Within CHGNet 0.3.0 (machine-learned potential), BaGeV$_2$O$_8$ in P$\bar{3}$m1 is found to have a bulk elastic modulus of 60 GPa.

Within HSEsol, CaIn$_2$Te$_4$ in I422 (-4.5% biaxial strain parallel to (001)) is found to have a theoretical smallest direct gap of 1.393 eV.

Within HSE06+D3, C2HgN2O2 in C2/m is found to have a volume of 15.5 Å^3/atom.

Hf$_2$PdN in Cmcm (uniaxial strain ∥ [100]: +1%) was studied in r²SCAN, where its lattice parameter a equals 3.210 Å, its length of lattice vector b equals 16.65 Å, its unit-cell parameter c equals 4.493 Å, its mass density equals 13.21 g/cm3, its mean nearest-neighbour distance equals 2.361 Å and its shortest bond length from Pd to its first coordination sphere equals 2.702 Å.

Within WC, Ca3Zn2Ga in P-3m1 (remark: doubtful: it includes the strain energy of another functional's geometry) is found to have a ΔH$_f$ of -0.28 eV/atom.

Within PBEsol, NiAs-type MgTe in P63/mmc (+1% uniaxial strain along [1-100]) is found to have a m$_e$* of 0.28 m₀.

CaNiF6 in R-3 (+3.6% biaxial strain in the (11-20) plane, other dimensions held) was studied in r²SCAN, where its strong-absorption onset (α = 10 μm⁻¹) equals 2.980 eV, its optical reflectance for 589 nm light equals 11.37 %, its refractive index n (λ = 589 nm) equals 2.018, its absorption index k at 589 nm equals 0.002, its refractive index n (λ = 193 nm) equals 0.213 and its absorption index k at 193 nm equals 0.025.

NpCuPO in P4/nmm was studied in LDA, where its volume equals 13.6 Å^3/atom. Experiment gives it a volume of 14.57 Å³/atom (100 K, diffraction).

BaNi$_4$InO$_7$ in F$\bar{4}$3m was studied in MACE-MPA-0 (machine-learned potential), where its lowest optical-branch frequency at the BZ center (negative for an imaginary mode) equals -118.1 1/cm.

Within r²SCAN, MgHgPb$_2$As$_4$ in I$\bar{4}$ (+0.5% biaxial strain parallel to (001)) is found to have an elastic strain energy of 0.233 meV/atom and an avg. in-plane stress (+ = tension) of 0.265 GPa.

HfCo$_2$P$_2$ in I4/mmm was studied in HSE06, where its total magnetic moment per atom equals 0.32 μB/atom.

Mn$_2$Co$_3$Pt$_2$Ni in I$\bar{4}$m2 was studied in PBEsol, where its volume equals 11.8 Å^3/atom.

Within optPBE-vdW, ScGe$_2$SbTe$_5$ in P3m1 is found to have a theoretical smallest direct gap of 0.502 eV.

LaFe$_2$Zn$_2$C in P4/mmm was studied in PBEsol, where its density of states N(E) averaged over approximately E$_F$ ± 0.2 eV equals 0.759 states/eV per atom, its degree of spin polarisation around E$_F$ equals -14.21 % and its largest single-site spin moment (m$_{max}$) equals 0.119 Bohr magnetons.

Y$_4$Pt$_3$Ga in Pmm2 (-2% biaxial strain parallel to (001)) was studied in r²SCAN, where its lattice parameter a equals 3.740 Å, its length of lattice vector b equals 4.326 Å, its unit-cell parameter c equals 10.94 Å, its mass density equals 9.485 g/cm3, its mean nearest-neighbour distance equals 2.869 Å and its shortest bond length from Ga to its first coordination sphere equals 2.737 Å.

MgZnGa$_2$Al$_2$O$_8$ in Imm2 was studied in r²SCAN+D4, where its m$_e$* equals 0.33 m₀.

TiV$_3$Mn$_4$ in Fmmm was studied in MS-B86bl (remark: doubtful: it includes the strain energy of another functional's geometry), where its relative energy vs. Pmmm ordering equals 2.494 meV/atom.

Mg$_4$Hg$_2$S$_5$Se in P3m1 was studied in PET-OMat-S (machine-learned potential), where its lowest optical-branch frequency at the BZ center (negative for an imaginary mode) equals 17.91 1/cm.

Within PET-OMat-S (machine-learned potential), LiSmAg$_2$P$_2$ in P$\bar{3}$m1 is found to have a lowest optical-branch frequency at the BZ center (negative for an imaginary mode) of 73.20 1/cm.

Within SCAN, Mg$_2$Ta$_2$O$_7$ in Fd$\bar{3}$m is found to have a m$_e$* of 0.52 m₀.

PdNi$_2$B in Cmcm (+1% biaxial strain parallel to (001)) was studied in r²SCAN, where its density of states N(E) averaged over approximately E$_F$ ± 0.2 eV equals 0.608 states/eV per atom, its elastic strain energy equals 1.321 meV/atom and its avg. in-plane stress (+ = tension) equals 1.981 GPa.

Within LAK, V$_2$MnAl in P4$_2$/mmc is found to have a volume of 13.0 Å^3/atom.

Within r²SCAN, HfSeBr2 in R3m (remark: doubtful: the cell is unstable against strain in DFT) is found to have a C11 of 38.05 GPa, a C12 of 46.50 GPa, a C13 of 7.83 GPa, a C33 of 12.92 GPa and a C44 of 7.59 GPa.

Within PBEsol+D3(BJ), Li$_{12}$As$_2$BiP in Imm2 (uniaxial strain ∥ [010]: -2.4%) (remark: doubtful) is found to have a harmonic average of the effective mass of holes over crystal directions of 0.404 m₀.

Within SevenNet-0 (machine-learned potential), VNi in I41/amd is found to have a lowest optical-branch frequency at the BZ center (negative for an imaginary mode) of 146.1 1/cm.

ZrHfSnTe6 in P3m1, #156 was studied in rev-vdW-DF2, where its bulk elastic modulus equals 27 GPa.

Within r²SCAN, In$_4$SSe$_5$ in C2/m is found to have a ΔH$_f$ of -0.62 eV/atom.

Within HSE06, SnPb$_4$S$_2$Te$_3$ in I4mm (+1.6% biaxial strain parallel to (001)) is found to have a theoretical VBM–CBM gap of 0.45 eV.

CuAg$_5$ in Cmmm was studied in EAM (force field) (remark: without LO-TO splitting), where its ω$_{max}$(Γ) equals 182 1/cm.

Within DD-RSH-CAM, N in Immm is found to have a theoretical VBM–CBM gap of 14.90 eV. In the lab, N2 (Pa-3) shows an optical gap of 8.5 eV (film, 6 K, VUV absorption).

Within PBEsol, Pb$_4$SSe$_2$Te in Cccm is found to have a ΔH$_f$ of -0.47 eV/atom.

Within LDA, ZnGa$_2$GeO$_6$ in R3 (same cell size and shape as ZnIn$_2$GeO$_6$) is found to have a theoretical VBM–CBM gap of 1.20 eV.